DFT results

Crystal	Space group	Method	E_f [eV per atom]	expt.
LaThCo4	R3m, No. 160	DFT (r2SCAN)	0.02	-
Ho2C2Te	C2/c	DFT (r2SCAN)	-0.92	-
MgGaAlS4	Pnma, No. 62	DFT (r2SCAN)	-1.24	-
Ce2In3Ge3	Pmmm, No. 47	DFT (r2SCAN)	-0.51	-
Sc7In3	Cmmm, No. 65	r2SCAN+rVV10	-0.39	-
Cr2SiO4	Fddd, No. 70	r2SCANh	-2.45	-
MnCo5Al4	P4/mmm	DFT (r2SCAN)	-0.45	-
LaCuOSe	P4/nmm, No. 129	DFT (r2SCAN)	-2.22	-
α-Ag3VO4	-	r2SCAN+rVV10	-1.27	-
Sr2Y2O5	Pbam, No. 55	DFT (r2SCAN)	-3.37	-
NdScSe3	Pnma	r2SCAN+rVV10	-1.94	-
InTe3	Cmcm	r2SCAN+rVV10	-0.19	-
TlSeS	C2, No. 5	r2SCAN+rVV10	-0.21	-
Ag2Ga2TeSe3	C2, No. 5	hybrid DFT (HSE06)	-0.53	-
delafossite YCuO2	R-3m, No. 166	DFT (r2SCAN)	-2.60	-
SrBi2Ta2O9	I4/mmm, No. 139	r2SCANh	-2.57	-
Cu3PSe4	Pmn21	r2SCAN+rVV10	-0.20	-
1T-PtSe2	-	r2SCAN+D4	-0.45	-
InNbS2	P-6m2, No. 187	r2SCAN+rVV10	-1.06	-
Sc3IrZn2	Cmmm, No. 65	DFT (r2SCAN)	-0.67	-
Y3Bi2Te	P-3m1, No. 164	r2SCAN+rVV10	-1.30	-
Sc4SiSe3	I4/mmm	DFT (r2SCAN)	-1.62	-
GeS2	P42/nmc, No. 137	r2SCAN+D4	-0.37	GeS2 (P21/c): formation enthalpy = -0.431 eV per atom (at 298 K, by fluorine bomb calorimetry)
MgGa2GeN4	I-42m, No. 121	hybrid DFT (HSE06)	-0.57	-
CrIrO4	Cmmm, No. 65	DFT (r2SCAN)	-1.58	-
PdSbAs	Pmn21, No. 31	r2SCAN+rVV10	-0.33	-
Ra3CdO4	R-3c, No. 167	DFT (r2SCAN)	-2.19	-
α-CaAlF5	C2/c, No. 15	r2SCAN+rVV10	-4.06	-
Sb2S	P-3m1, No. 164	r2SCAN+D4	-0.11	-
MnInBr3	Pnma, No. 62	r2SCAN+U+rVV10	-1.05	-
ScAl3N4	Amm2	DFT (r2SCAN)	-1.57	-
arsenopyrite-type FeAsSe	-	r2SCAN+rVV10	-0.24	-